Compound, Space group, Case, Method, Remark, Result, experiment
AgCuIn2Te4, I-4, at 2 GPa, HSE, -, unit cell dimension a 6.285 Å; c 12.56 Å; volumetric mass density 6.099 g/cm3; average distance from each atom to its closest neighbor 2.651 Å; min. Te–1NN distance 2.578 Å; longest Te–neighbour distance in the first coordination sphere 2.789 Å, -
Al2Co3V, P4/mmm, -, r²SCAN, without LO-TO splitting, highest Γ-point phonon frequency 363 cm-1, -
GaBr2I, P63/mmc, -, MVS, -, hole eff. mass (directional harmonic avg.) 1.135 m_e, -
GaVO4 (gallium vanadate), F-43m, -, RPA@r2SCAN, -, formation energy from the elements -2.14 eV per atom, -
Mg2GeO4 (magnesium orthogermanate), Imma, +1% uniaxial strain along [001], rigid-ion Morse (force field), -, atomic volume 10.6 A^3/atom, unstrained Mg2GeO4 (Fd-3m): volume = 10.01 Å³/atom (diffraction)
KYS2, R-3m, "+2% biaxial strain in the (11-20) plane, other dimensions held", r2SCAN+D3(BJ)-ATM, -, total energy per atom referenced to zero strain 7.080 meV atom⁻¹; mean in-plane stress σ∥ (positive = tensile) 2.121 GPa, -
AlPS4 (aluminum thiophosphate), P222, -, PBEsol+D3, -, theoretical lowest direct band-gap energy E_dir 2.666 eV, -
HgAcO6I, P312, +1.5% biaxial strain in the (0001) plane, r2SCAN+D3(BJ), -, theoretical lowest direct band-gap energy E_dir 2.069 eV, -